DFT results

| Compound | Symmetry | System | Method | Remark | Result | expt. |
|---|---|---|---|---|---|---|
| Ta2W2CN3 | Fmm2 | - | PBEsol | - | average volume per atom 10.4 Å³/atom | - |
| Rh2CdPbGe2 | Cm | - | SevenNet-0 (machine-learned potential) | - | modulus of rigidity (Hill average) 14.14 GPa; Young's modulus (Voigt–Reuss–Hill average) 40.48 GPa; frequency of the highest optical mode at Γ in the computed cell 209.7 cm-1 | - |
| NbMoN2 | P63/mmc | - | PBE | - | elastic stiffness coefficient c33 755.5 GPa; elastic stiffness coefficient c44 248.4 GPa | - |
| Hf2TaC3 | Immm | (010) surface, 9.1 Å film | PBEsol | - | E_surf 1.88 J/m² | - |
| CsI | Fm-3m | - | PBEsol | - | bulk modulus B 10 GPa | CsI (B2 (CsCl-type), Pm-3m): bulk modulus = 11.9 GPa |
| L10 NiZn | - | (110) surface plane, t_film = 5.8 Å | PBE | - | WF 4.52 eV | - |
| RuCuAl4 | R-3m | - | PBE | - | unit-cell parameter a 4.121 Å; cell parameter along the c axis 20.46 Å; mass density 4.511 g/cc; average distance from each atom to its closest neighbor 2.525 Å; minimum interatomic distance 2.519 Å | - |
| ordered Si0.5Ge0.25Sn0.25 | Cm | - | PET-OMAD-S (machine-learned potential) | - | average volume per atom 23.9 Å³/atom | - |
| Fe8CN | Fm-3m | neutral nitrogen vacancy, 40-atom supercell, referenced to the pure elements | PET-OMat-S (machine-learned potential) | - | defect formation energy 1.12 eV | - |
| HAlS2 | - | isolated sheet | r2SCAN+D3(BJ)-ATM | - | ionization energy 5.63 eV | - |
| potarite (PdHg) | P4/mmm | (110) surface plane, t_film = 12.7 Å | PBEsol | doubtful: it includes the strain energy of another functional's geometry | E_surf 1.00 J/m² | - |
| NaHS | P21/m | (010) surface plane, t_film = 9.0 Å | PBEsol | - | E_vac − E_CBM 2.31 eV | - |
| Al3GaN4 | Pm-3m | neutral O interstitial, 32-atom cell, from the pure elements | SevenNet-l3i5 (machine-learned potential) | - | defect formation energy 1.19 eV | - |
| Ti4CN3 | Cmmm | neutral O interstitial, 32-atom cell, from the pure elements | r2SCAN | - | defect formation energy 1.83 eV | - |
| Ge3Si | P1 | As substituting for Ge (site 1 of 9), 1 in 27 | MACE-MPA-0 (machine-learned potential) | - | substitution energy 0.04 eV | - |
| ordered SnS0.5Se0.5Te | P3m1 | neutral tin on the tellurium site (site 2 of 2), 24-atom supercell | SCAN | - | electronic density of states near the Fermi level (within about 0.4 eV) 0.409 states/eV per atom | - |
| BiSc2SbSe2Te4 | Pm | - | SevenNet-0 (machine-learned potential) | - | modulus of rigidity (Hill average) 7.04 GPa; Young's modulus (Voigt–Reuss–Hill average) 18.11 GPa; frequency of the highest optical mode at Γ in the computed cell 187.5 cm-1; BiSb3Se2Te4–BiSc3Se2Te4 mixing energy (P1 endmembers as reference) 36.05 meV atom⁻¹ | - |
| 9R-ZnS | R3m | (11-20) surface plane, t_film = 5.6 Å | LDA | - | average distance from each atom to its closest neighbor 2.239 Å; slab thickness between the outermost nuclei 4.019 Å; minimum interatomic distance 2.212 Å | - |
| BiSb3Se4Te2 | Pm | isolated sheet, N = 2 layers | PBE+D3(BJ) | - | cleavage energy Ecl 0.42 J/m² | - |
| AlIn5P3As3 | Pm | - | PBEsol | - | formation energy -0.24 eV/atom | - |
| CoC2N2S2 | C2/m | isolated sheet, layer number N = 1 | PBE | - | calculated band gap 0.00 eV | bulk CoC2N2S2 (C2/m): band gap = 3.2 eV (powder, diffuse reflectance) |
| CdCu3S4 | P3m1 | neutral copper vacancy (site 2 of 3), 32-atom supercell | LDA | - | electronic density of states near the Fermi level (within about 0.4 eV) 0.667 states/eV per atom | - |
| Fe2Co3Ag3 | P4mm | - | PBE | - | electronic density of states near the Fermi level (within about 0.4 eV) 0.842 states/eV per atom; near-EF spin polarization -58.26 %; maximum atom-resolved spin moment 2.828 μB | - |
| Lu2S3 | R-3c | - | PBEsol | - | mean high-frequency relative permittivity 6.708; direction-averaged n(0) 2.590; Δn (ne − no) -0.017 | - |
| YNbO4 | P21 | - | SevenNet-l3i5 (machine-learned potential) | without LO-TO splitting | maximum zone-center phonon frequency (no LO-TO splitting) 726 cm-1 | YNbO4 (M fergusonite (monoclinic), C2/c): highest zone-centre phonon = 832 cm⁻¹ (Raman-active modes only, Raman spectroscopy) |
| ordered ZnS0.5Se0.5 | P-4m2 | neutral zinc vacancy, +3% biaxial (001) strain, 32-atom supercell, elemental reference states | SCAN | doubtful: it includes the strain energy of another functional's geometry | defect formation energy 4.07 eV | - |
| In4N3Br3 | Cm | - | MACE-MPA-0 (machine-learned potential) | - | formation energy -0.09 eV/atom | - |
| thiogallate-type CdAl2Se4 | - | gold-for-cadmium substitution, site fraction 1/5 | PET-OMat-S (machine-learned potential) | - | substitution energy 1.71 eV | - |
| Hf5Al2C3 | R-3m | neutral hafnium self-interstitial, 30-atom supercell, referenced to the pure elements | PBE | doubtful | defect formation energy 1.39 eV | - |
| ZrO2 | Pca21 | (100) surface plane, t_film = 10.6 Å | r2SCAN | doubtful: the cells may differ in a second way, such as a distortion that only some of them made, so their differences needn't come from the stated change | E_vac − E_CBM 3.22 eV | ZrO2 (phase not stated): electron affinity = 2.4 eV |
| NbW2MoS8 | Pmm2 | - | LDA | - | electronic density of states near the Fermi level (within about 0.4 eV) 0.225 states/eV per atom | - |
| Zn2SiGeAs4 | I-4 | - | r2SCAN | - | unit-cell parameter a 5.638 Å; cell parameter along the c axis 11.07 Å | - |